Computed values

ordered GeS<sub>0.5</sub>Se<sub>0.25</sub>Te<sub>0.25</sub> (Cm, #8), pressurized to 2 GPa
functional: DFT-PBEsol
maximum distance from S to its first-shell neighbors: 2.566 Å
ΔV/V: -3.834 %

TaNbFe (Imma, #74)
functional: DFT-PBEsol
calculated energy band gap: 0.00 eV

Ba3Ca3Bi2SbH3 (R32)
functional: MACE-MPA-0 (machine-learned potential)
volume: 29.6 A^3/atom

ordered Mg<sub>0.8</sub>Zn<sub>0.2</sub>S<sub>0.8</sub>Te<sub>0.2</sub> (Imm2, #44)
functional: DFT-PBEsol
G<sub>Hill</sub>: 17.17 GPa
E<sub>Hill</sub>: 46.70 GPa
ν<sub>VRH</sub>: 0.360
polycrystalline longitudinal sound velocity: 5.170 km/s
transverse sound velocity v<sub>t</sub> of the polycrystalline aggregate: 2.420 km/s

SiGe (Pnnm)
functional: DFT-r2SCAN
volume: 21.3 A^3/atom

CoAsO4 (C2/m), at 2 GPa
functional: HSE06+D3(BJ)
calculated energy band gap: 4.27 eV

A15 Nb<sub>3</sub>Te
functional: DFT-r2SCAN
formation energy: -0.23 eV atom⁻¹

Pb<sub>3</sub>Zn<sub>2</sub>S<sub>5</sub> (R3m, #160)
functional: HISS+SOC
calculated direct gap E<sub>g</sub>,dir: 1.720 eV

Heusler ScNi2Sn (Fm-3m)
functional: HISS
calculated energy band gap: 0.00 eV

litharge (PbO), +3% equibiaxial strain in (110)
functional: DFT-HSE06
calculated energy band gap: 2.20 eV
experimental value: unstrained PbO (α-PbO litharge, tetragonal, P4/nmm): band gap = 1.92 eV

Mn2OsSi (Pmmm), +2.4% biaxial strain in the (100) plane, other dimensions held
functional: DFT-PBEsol
remark: doubtful; without LO-TO splitting
highest optical phonon frequency at Γ: 329 cm⁻¹

La2Si2O7 (C2/m)
functional: r2SCAN+D3(BJ)-ATM
ε(0): 10.5

KRhTe<sub>2</sub> (R-3m, #166)
functional: DFT-HSE06
calculated direct gap E<sub>g</sub>,dir: 1.350 eV

ordered Ba<sub>0.5</sub>Sr<sub>0.5</sub>W<sub>0.5</sub>Mo<sub>0.5</sub>O<sub>4</sub> (I-4, #82)
functional: PET-OMat-S (machine-learned potential)
volume: 16.4 A^3/atom

ordered KSe<sub>0.75</sub>S<sub>0.25</sub> (P3m1, #156)
functional: rev-vdW-DF2
hole conductivity effective mass (directional harmonic mean): 0.824 m_0

NbWAl (Imma, #74)
functional: DFT-PBEsol
frequency of the lowest Γ-point optical mode (negative values denote imaginary frequencies): 79.22 cm⁻¹
λ<sub>ep</sub>: 0.478
electron mean free path at room temperature: 3.853 nm

Ta<sub>3</sub>W<sub>2</sub>Ru (P4/mmm, #123)
functional: DFT-PBEsol
formation energy: -0.22 eV atom⁻¹

SrNi<sub>3</sub>Si<sub>2</sub> (P6/mmm, #191)
functional: vdW-DF2
formation energy: -0.37 eV atom⁻¹

SrCuSeF (P4/nmm, #129), ε_[110] = -2%, uniaxial
functional: DFT-HSE06
lattice parameter a: 4.045 Å
unit cell dimension c: 8.959 Å
density: 5.646 g/cm3
mean NN distance: 2.502 Å
min. F–1NN distance: 2.477 Å
maximum distance from F to its first-shell neighbors: 2.477 Å
experimental value: unstrained SrCuSeF (P4/nmm): a = 4.063, c = 8.842 Å (diffraction)

SrTi2N3 (Immm)
functional: r2SCAN+SOC
formation energy: -1.68 eV atom⁻¹

YNbO<sub>4</sub> (C2/m, #12)
functional: DFT-PBEsol
calculated energy band gap: 3.37 eV
experimental value: YNbO4 (monoclinic fergusonite, C2/c): band gap = 4.56 eV (powder, 300 K, diffuse reflectance)

CaCdAsH (P6<sub>3</sub>mc, #186), ε_[11-20] = +0.5%, uniaxial
functional: DFT-PBEsol
remark: doubtful
ε(0): 16.6

RuCuGa (P4/nmm, #129)
functional: DFT-r2SCAN
formation energy: -0.11 eV atom⁻¹

NaLiCa2AsP (Pm)
functional: PET-MAD-S 1.6 (machine-learned potential)
volume: 25.2 A^3/atom

LiTlCl<sub>2</sub> (Cmcm, #63)
functional: DFT-PBEsol
remark: without LO-TO splitting
highest optical phonon frequency at Γ: 369 cm⁻¹

Hf4RhCu (P4/mmm)
functional: DFT-PBEsol
C<sub>33</sub>: 191.5 GPa
C<sub>44</sub>: 77.58 GPa
direction-averaged ω<sub>p</sub>: 3.758 eV
ω<sub>p</sub> (basal plane): 4.153 eV
ħω_p,c: 2.804 eV
ρ × λ (directional average): 15.56 10⁻¹⁶ Ω m²

TaNi<sub>5</sub> (Cmmm, #65), -0.75% equibiaxial strain in (001)
functional: DFT-r2SCAN
D(E) averaged from about 0.2 eV below to about 0.2 eV above E<sub>F</sub>: 0.787 states/eV per atom
energy relative to the unstrained structure: 1.289 meV atom⁻¹
mean biaxial stress (tension positive): -2.325 GPa

ScInCdAl (Pmmm)
functional: TM
remark: doubtful
mean Fermi velocity ⟨v<sub>F</sub>⟩: 7.431 10⁵ m/s

ScAlO<sub>3</sub> (Pmc2<sub>1</sub>, #26)
functional: DFT-PBEsol
conduction-band effective mass: 1.49 m_0

RbAlSe2 (I4/mcm)
functional: DFT-PBEsol
remark: doubtful
hole conductivity effective mass (directional harmonic mean): 0.632 m_0

RbAgSc<sub>2</sub>S<sub>4</sub> (P-6m2, #187), at the lattice parameters of RbKSc<sub>2</sub>S<sub>4</sub>
functional: DFT-PBEsol
frequency of the lowest Γ-point optical mode (negative values denote imaginary frequencies): -38.59 cm⁻¹
mean high-frequency relative permittivity: 6.952
isotropically averaged refractive index n(λ → ∞): 2.637
birefringence (n<sub>e</sub> − n<sub>o</sub>): -0.269

ordered LuTa<sub>0.5</sub>Nb<sub>0.5</sub>Se<sub>4</sub> (P2, #3)
functional: PET-MAD-S 1.6 (machine-learned potential)
remark: doubtful: the cell is unstable against strain in DFT
B<sub>0</sub>: 69 GPa